DFT results

Within PET-MAD-S 1.6 (machine-learned potential), CaSrPCl (space group P4/mmm) is found to have a lowest ω_opt(Γ) (< 0 if imaginary) of 72.49 cm-1.

Within SevenNet-0 (machine-learned potential), Co9WTaTi (space group P4mm) is found to have a lowest ω_opt(Γ) (< 0 if imaginary) of 75.72 cm-1.

Within GGA-PBEsol, NbO (space group Pm-3m) (biaxially strained by -2% in the (001) plane) is found to have a lowest ω_opt(Γ) (< 0 if imaginary) of 145.9 cm-1.

Within PET-MAD-S 1.6 (machine-learned potential), WGe2 (space group I4/mmm) (using the WSi2 cell parameters) is found to have a lowest ω_opt(Γ) (< 0 if imaginary) of 219.0 cm-1.

Within SevenNet-l3i5 (machine-learned potential), AlGaS3 (space group R-3) is found to have a lowest ω_opt(Γ) (< 0 if imaginary) of 74.67 cm-1.

MoW2N3 (space group P-6m2) (biaxially strained by +1% in the (0001) plane) was studied in GGA-PBEsol, where its lowest ω_opt(Γ) (< 0 if imaginary) equals 81.93 cm-1.

Within MACE-MPA-0 (machine-learned potential), θ-TaN (space group P-6m2) (+2.4% uniaxial strain along [1-100], other dimensions held) is found to have a lowest ω_opt(Γ) (< 0 if imaginary) of 397.7 cm-1.

CoMnV2As2 (space group R3m) (ε_biax = -4.5% in the (11-20) plane, all other strains zero) was studied in GGA-PBE, where its lowest ω_opt(Γ) (< 0 if imaginary) equals 149.1 cm-1.

Sb2Se2Te (space group R3m) (biaxially strained by +3% in the (0001) plane) was studied in LDA, where its lowest ω_opt(Γ) (< 0 if imaginary) equals 54.34 cm-1.

Within GGA-PBEsol, hexagonal LiIO3 (ε = +3% along [0001], all other strain components zero) is found to have a lowest ω_opt(Γ) (< 0 if imaginary) of 100.2 cm-1, an average high-frequency dielectric constant of 3.926, a n_∞ (orientational average) of 1.982 and a birefringence Δn (n_e − n_o) of -0.126. Experiment gives unstrained LiIO3 (P63) an electronic permittivity of 3.61 (in the basal plane, measured optical dielectric tensor). Experiment gives unstrained LiIO3 (hexagonal, P63) a refractive index of 1.883 (at 633 nm). Experiment gives unstrained LiIO3 (α, P63) a size of the birefringence of 0.15 (single crystal, approximate, no - ne).

Within SevenNet-0 (machine-learned potential), GeHfO3 (space group Pm-3m) is found to have a lowest ω_opt(Γ) (< 0 if imaginary) of -294.6 cm-1.

LuRbTe2 (space group I4/mcm) was studied in SevenNet-0 (machine-learned potential), where its lowest ω_opt(Γ) (< 0 if imaginary) equals 28.00 cm-1.

Within GGA-PBE, GeHfO4 (space group Cmmm) (uniaxial [001] strain of -0.8%) is found to have a lowest ω_opt(Γ) (< 0 if imaginary) of 133.5 cm-1.

Al3GaP4 (space group Cm) (+2.4% uniaxial strain along [010]) was studied in GGA-PBEsol, where its lowest ω_opt(Γ) (< 0 if imaginary) equals 88.88 cm-1, its average high-frequency dielectric constant equals 8.996 and its n_∞ (orientational average) equals 2.999.

Within GGA-PBE, MoCoAl2 (space group P4/mmm) is found to have a lowest ω_opt(Γ) (< 0 if imaginary) of 132.3 cm-1.

Within PET-MAD-S 1.6 (machine-learned potential), SiGe7 (space group Amm2) is found to have a lowest ω_opt(Γ) (< 0 if imaginary) of 60.92 cm-1.

1T-HfS2 (space group P-3m1) was studied in optB88-vdW, where its lowest ω_opt(Γ) (< 0 if imaginary) equals 146.5 cm-1.

NiVZrSi2 (space group I-4m2) was studied in SevenNet-0 (machine-learned potential), where its lowest ω_opt(Γ) (< 0 if imaginary) equals 126.7 cm-1.

Within PBE+D3(BJ), SnZnO2 (space group I4mm) is found to have a lowest ω_opt(Γ) (< 0 if imaginary) of 147.4 cm-1.

Within rev-vdW-DF2, W2SSeTe2 (space group P3m1) is found to have a lowest ω_opt(Γ) (< 0 if imaginary) of 23.20 cm-1.

Within PET-OMat-S (machine-learned potential), a nanosheet of MoWTe4 (strained +1.6% along both in-plane axes) is found to have a lowest ω_opt(Γ) (< 0 if imaginary) of 70.35 cm-1.

Within SevenNet-0 (machine-learned potential), alpha-Co (space group P63/mmc) (biaxially strained by +3.6% in the (0001) plane) is found to have a lowest ω_opt(Γ) (< 0 if imaginary) of 132.0 cm-1.

Within PET-OMAD-S (machine-learned potential), zinc-blende SiGe (uniaxial [111] strain of +2%) is found to have a lowest ω_opt(Γ) (< 0 if imaginary) of 392.6 cm-1.

Within r²SCAN, NbSrO3 (space group Pm-3m) (under 20 GPa pressure) is found to have a lowest ω_opt(Γ) (< 0 if imaginary) of 138.1 cm-1.

AlB2N3 (space group P63/mmc) was studied in SevenNet-l3i5+D3(BJ) (machine-learned potential), where its lowest ω_opt(Γ) (< 0 if imaginary) equals -437.0 cm-1.

Cd3S2Te (space group P3m1) was studied in GGA-PBE, where its lowest ω_opt(Γ) (< 0 if imaginary) equals 29.31 cm-1.

Within GGA-PBEsol, CO2 (space group P6222) is found to have a lowest ω_opt(Γ) (< 0 if imaginary) of -244.7 cm-1 and an average high-frequency dielectric constant of 3.330.

Within GGA-PBE, TiO2 (space group P3221) is found to have a lowest ω_opt(Γ) (< 0 if imaginary) of 21.40 cm-1, an average high-frequency dielectric constant of 3.657, a n_∞ (orientational average) of 1.912 and a birefringence Δn (n_e − n_o) of 0.036. In the lab, TiO2 (phase not stated) shows a refractive index of 2.584 (single crystal) and a size of the birefringence of 0.287 (single crystal). In the lab, TiO2 (rutile, P42/mnm) shows an electronic permittivity of 7.37 (weighted mean over directions).

Within GGA-PBEsol, SnPbS2 (space group R-3m) is found to have a lowest ω_opt(Γ) (< 0 if imaginary) of 47.71 cm-1.

Al2CuNi (space group P4/mmm) was studied in GGA-PBEsol, where its lowest ω_opt(Γ) (< 0 if imaginary) equals 153.1 cm-1.

rock-salt CsBr (biaxially strained by -4.5% in the (001) plane) was studied in r²SCAN, where its lowest ω_opt(Γ) (< 0 if imaginary) equals 60.99 cm-1.

Within PET-OMat-S (machine-learned potential), VHfO4 (space group Pmc21) is found to have a lowest ω_opt(Γ) (< 0 if imaginary) of 20.88 cm-1.